monoclinic PbS2O5 (P21/c, monoclinic) (under biaxial strain of +2% in the (001) plane) was studied in DFT (PBEsol), where its atomic volume equals 15.3 Å³ per atom.

monoclinic Li6Hf2S7 (C2/c, monoclinic) was studied in SevenNet-0 (machine-learned potential), where its atomic volume equals 18.5 Å³ per atom.

rhombohedral Ti4MoC2N3 (R3m, rhombohedral) was studied in PET-MAD-S 1.6 (machine-learned potential), where its shear modulus (VRH average) equals 143.0 GPa, its Young's modulus E in the Hill approximation equals 362.1 GPa, its C11 equals 443.3 GPa, its C12 equals 156.9 GPa, its C13 equals 175.8 GPa and its C33 equals 417.9 GPa.

rhombohedral Ta3W2C5 (R-3m, rhombohedral) was studied in PET-OMat-S (machine-learned potential), where its atomic volume equals 10.9 Å³ per atom.

triclinic Li2BiPF12 (P-1, triclinic) was studied in DFT (PBE), where its crystallographic density Dx equals 3.733 g/cc, its mean nearest-neighbour (NN) spacing equals 1.852 Å, its lattice parameter a equals 5.216 Å, its cell length b equals 5.409 Å, its c lattice constant equals 9.084 Å and its mean distance between the phosphorus site and the 6 closest atoms equals 1.641 Å.

Within HSE06@PBE, monoclinic Ge2Bi2Te5 (Cm, monoclinic) (+0.75% [100] uniaxial strain) is found to have a computed Eg (direct) of 0.597 eV.

Within SevenNet-0+D3(BJ) (machine-learned potential), rhombohedral LaBiAl2O6 (R32, rhombohedral) is found to have an atomic volume of 10.8 Å³ per atom.

Within DFT (r2SCAN), hexagonal Ca2PH (P-6m2, hexagonal) (at 6 gigapascals) is found to have an atomic volume of 23.8 Å³ per atom.

Within DFT (PBE), Ru3Cu3Al2 (R-3m) is found to have an atomic volume of 13.5 Å³ per atom.

Measurements on unstrained PbTiO3 (P4mm) find a volume of 12.62 Å³/atom (298 K, diffraction). tetragonal PbTiO3 (under biaxial strain of -3% in the (001) plane) was studied in DFT (LDA), where its atomic volume equals 12.5 Å³ per atom.

Pb2HfSnO6 (P4/mmm) was studied in DFT (PBE), where its CBM effective mass equals 0.28 m_e.

Within DFT (PBEsol), HgMg7S6Te2 (P3m1) is found to have an orientationally averaged effective hole mass (harmonic average) of 0.440 m_e.

In experiments on unstrained BiFeO3 (R3c), the ordered moment is 3.8 μB (for Fe, approximate). Within SCAN, rhombohedral BiFeO3 (R3c) (-1.5% biaxial strain in the (0001) plane) (remark: not the ground state) is found to have a density of states within about 0.2 eV of the Fermi energy of 0.460 states/eV per atom, a spin polarization near the Fermi level of -16.07 % and a maximum atom-resolved spin moment of 1.722 Bohr magnetons.

Within PET-OMat-S (machine-learned potential), monoclinic FeCo3B4 (Pm, monoclinic) is found to have a formation energy per atom of -0.36 eV/atom.

L21 Cu2CoSn was studied in LDA (VWN), where its computed energy gap equals 0.00 eV.

rhombohedral Ru4Ge3C (R3, rhombohedral) was studied in PET-MAD-S 1.6+D3(BJ) (machine-learned potential), where its wavenumber of the lowest-lying optical phonon at the Brillouin zone centre (negative if imaginary) equals 122.3 1/cm.

rhombohedral CoCu2Al (R-3m, rhombohedral) was studied in PET-OMat-S (machine-learned potential), where its shear modulus (VRH average) equals 46.84 GPa, its Young's modulus E in the Hill approximation equals 126.3 GPa, its C11 equals 204.0 GPa, its C12 equals 112.3 GPa, its C13 equals 93.53 GPa and its C33 equals 241.4 GPa.

tetragonal ordered SnPbSe1.5Te0.5 (P4/mmm, tetragonal) was studied in DFT (LDA), where its bulk modulus B equals 55 GPa.

defect chalcopyrite ZnGa2S4 (I-4, tetragonal) (under biaxial strain of -1% in the (001) plane) was studied in DFT (r2SCAN), where its atomic volume equals 20.7 Å³ per atom.

Within LAK, triclinic ordered In0.25Ga0.25Al0.5Sb (P1, triclinic) (P1-type order, 54% pairs of dissimilar atoms) is found to have an orientationally averaged effective hole mass (harmonic average) of 0.147 m_e.

Within hybrid DFT (HSE06), trigonal Cd3PbS3Se (P3m1, trigonal) (keeping the Cd3HgS3Se lattice) is found to have a computed Eg (direct) of 2.424 eV.

Within DFT (r2SCAN), trigonal Pd2In3 (P-3m1, trigonal) (keeping the Ni2In3 lattice) is found to have a density of states within about 0.2 eV of the Fermi energy of 0.245 states/eV per atom.

Within DFT (PBEsol), trigonal ordered In0.5Ga0.5N (P3m1, trigonal) (at 3 gigapascals) is found to have a wavenumber of the lowest-lying optical phonon at the Brillouin zone centre (negative if imaginary) of 104.0 1/cm.

trigonal YSc5N6 (P-3m1, trigonal) (under biaxial strain of +1.2% in the (0001) plane) was studied in DFT (PBE), where its density of states within about 0.4 eV of the Fermi energy equals 0.037 states/eV per atom.